Calculated properties

With HSE06, we obtain for cubic BAs (space group F-43m) a volume of 13.6 Å³ per atom. Experiment gives BAs (F-43m) a volume of 13.63 Å³/atom (diffraction).

Calculations on orthorhombic Hf2 Se1 Te1 (space group Pmc21) with HSE06 yield a volume of 21.9 Å³ per atom.

Calculations on cubic NaSrSb (sodium strontium antimonide) (space group F-43m) with WC yield a volume of 36.1 Å³ per atom.

Calculations on orthorhombic intermetallic Cu5Pt5InPb (space group Pmm2) (2/2 superlattice) with MACE-MPA-0 (machine-learned potential) yield a volume of 15.4 Å³ per atom.

Calculations on cubic intermetallic Ag4InBi (space group F-43m) with r2SCAN+D3(BJ)-ATM yield a volume of 20.6 Å³ per atom.

Calculations on rhombohedral Li4ReWS6 (lithium rhenium tungsten sulfide) (space group R-3) (1/1 superlattice) with r2SCAN yield a volume of 15.0 Å³ per atom.

Calculations on tetragonal intermetallic InSn (space group P4/mmm) (3/3 superlattice) with PET-OMat-S (machine-learned potential) (remark: doubtful: it relaxed to a cell whose proportions differ from the given one's by over 8%) yield a volume of 28.1 Å³ per atom.

With PBEsol, we obtain for C15 ZrMn2 (space group Fd-3m) a volume of 13.8 Å³ per atom.

Calculations on trigonal K6 O1 S2 (space group P-3m1) with MACE-MPA-0 (machine-learned potential) yield a volume of 27.6 Å³ per atom.

Calculations on orthorhombic Cu4 Ge2 S3 Se3 (space group Pmm2) (1/1 superlattice) with PBEsol yield a volume of 19.5 Å³ per atom.

With PBEsol, we obtain for orthorhombic NbWC2 (niobium tungsten carbide) (space group Pmm2) (1/1 superlattice) a volume of 10.8 Å³ per atom.

Calculations on TiAuGeSi (space group P4/nmm) with r2SCAN yield a volume of 16.2 Å³ per atom.

Calculations on tetragonal Ni2PdPtSi2 (nickel palladium platinum silicide) (space group P4mm) (1/1 superlattice) with PET-OMat-S (machine-learned potential) yield a volume of 12.9 Å³ per atom.

With r2SCAN+D3(BJ), we obtain for rhombohedral H1 Nb1 Se2 (space group R3m) a volume of 16.8 Å³ per atom.

With PBEsol, we obtain for tetragonal intermetallic MnSnNi6 (space group P4/mmm) (1/1 superlattice) a volume of 11.6 Å³ per atom.

Calculations on KRuO3 (space group Pm-3m) with r2SCAN yield a volume of 11.6 Å³ per atom.